Simulation summary

According to WC, ScLuIn2O6 (P-3m1) has a calculated minimum direct band gap of 1.788 eV.
At the HSE06@PBE level, SrC2N2Se2 (C2/c) (-2.4% uniaxial strain along [001]) shows a calculated minimum direct band gap of 4.305 eV.
At the GLLB-SC level, ordered W0.25Mo0.75Se0.75Te1.25 (No. 156) (+3.38% shear strain between [1-100] and [0001]) shows a calculated minimum direct band gap of 0.726 eV.
According to PBE, ordered Mg0.375Cd0.375Zn0.25O (No. 25) has a calculated minimum direct band gap of 0.928 eV.
At the HSE06@PBE level, CdHg3MgTe6Zn (No. 1) shows a calculated minimum direct band gap of 0.916 eV.
According to LDA, wurtzite BN has a calculated minimum direct band gap of 8.169 eV. When BN (hexagonal (h-BN), P63/mmc) is measured, the smallest direct gap is 6.45 eV (film, doped, 300 K, photocurrent excitation spectroscopy).
At the HSE06 level, ordered Hf0.5Zr0.25Ti0.25O2 (No. 35) shows a calculated minimum direct band gap of 4.145 eV.
According to optB88-vdW, CaGeO6Ti2 (No. 225) (at 3 GPa) has a calculated minimum direct band gap of 2.030 eV.
At the HSEsol level, ordered In0.25Ga0.25Al0.5N (No. 111) shows a calculated minimum direct band gap of 2.923 eV.
According to PBE0, ordered Ge0.625Sn0.375 (No. 156) (-2.4% uniaxial strain along [0001]) (remark: doubtful: the step to a band edge, which was taken from another method's bands, may not hold here) has a calculated minimum direct band gap of 0.422 eV.
At the HSE03 level, LiS2Sc (No. 187) shows a calculated minimum direct band gap of 1.810 eV.
At the HSE06@PBE level, ordered KCl0.25Br0.75 (No. 65) shows a calculated minimum direct band gap of 5.127 eV.
At the HSE03 level, AlAsP2Sb2 (No. 156) shows a calculated minimum direct band gap of 1.161 eV.
According to GW (G0W0 from PBE), β-CsI3Pb has a calculated minimum direct band gap of 2.091 eV.
At the GW (G0W0 from PBE) level, orthorhombic GeSe (+2% biaxial strain in the (100) plane) shows a calculated minimum direct band gap of 1.335 eV. Measurements on unstrained GeSe (orthorhombic layered, Pnma) find a smallest direct gap of 1.21 eV (300 K, photoreflectance).
At the HSE06@PBE level, Ag4BClN2 (No. 123) shows a calculated minimum direct band gap of 1.165 eV.
At the GW (G0W0 from PBE) level, FPPt (No. 156) (at 2 GPa) shows a calculated minimum direct band gap of 2.037 eV.
At the HSE06@PBE level, zinc-blende GaN (F-43m) (+1.5% biaxial strain in the (001) plane, other dimensions held) shows a calculated minimum direct band gap of 2.477 eV. In experiments on unstrained GaN (cubic, F-43m), the band gap is 3.23 eV (300 K).
According to PBE0@PBE, O6PbSrZr2 (No. 123) has a calculated minimum direct band gap of 5.280 eV.
According to GLLB-SC, CaAl2HfO6 (Imm2) (at 4 GPa) has a calculated minimum direct band gap of 7.103 eV.
At the HSE06@PBE level, AlNbO4 (Imm2) (+2% biaxial strain in the (001) plane) shows a calculated minimum direct band gap of 5.719 eV.
According to HSE06, ordered Zr0.5Ti0.5O2 (No. 8) has a calculated minimum direct band gap of 4.863 eV. In the lab, Zr0.5Ti0.5O2 (alloy, Pbcn) shows a band gap of 3.65 eV (diffuse reflectance at room temperature).
At the GW (G0W0 from PBE) level, AlBN2 (No. 115) (+2% biaxial strain in the (110) plane) shows a calculated minimum direct band gap of 4.425 eV.
At the HSE06 level, CsCl-type BrRb (No. 221) shows a calculated minimum direct band gap of 5.450 eV. In the lab, BrRb (Fm-3m) shows a band gap of 7.7 eV (single crystal).
According to GW (G0W0 from PBE), 2H-CSi (+1% uniaxial strain along [0001]) has a calculated minimum direct band gap of 4.966 eV. Measurements on unstrained CSi (cubic, F-43m) find a smallest direct gap of 6.0 eV (300 K).
According to GLLB-SC, Cu3VO4 (I-42m) (at 2 GPa) has a calculated minimum direct band gap of 1.713 eV. When Cu3VO4 (I-42m) is measured, the optical gap is 1.17 eV (roughly, at an unstated temperature, by diffuse reflectance, on a powder).
According to r2SCAN, ordered BaSe0.5S0.5 (No. 123) (+3.6% biaxial strain in the (001) plane) has a calculated minimum direct band gap of 2.382 eV.
According to PBE+D3(BJ), ordered WS1.5Te0.5 (No. 44) (+2.4% biaxial strain in the (010) plane) has a calculated minimum direct band gap of 0.447 eV.
At the rev-vdW-DF2 level, Bi3SbTe6 (No. 6) (+2.4% uniaxial strain along [100], other dimensions held) shows a calculated minimum direct band gap of 0.149 eV.
At the WC level, ordered Zr0.25Ti0.75O2 (No. 21) shows a calculated minimum direct band gap of 2.225 eV.
According to optB88-vdW, Hf3ZrO8 (Amm2) (+0.8% biaxial strain in the (001) plane) has a calculated minimum direct band gap of 4.438 eV.
At the PBE level, ordered Hf0.25Ti0.25Zr0.5O2 (No. 121) (+1.5% biaxial strain in the (110) plane, other dimensions held) shows a calculated minimum direct band gap of 3.485 eV.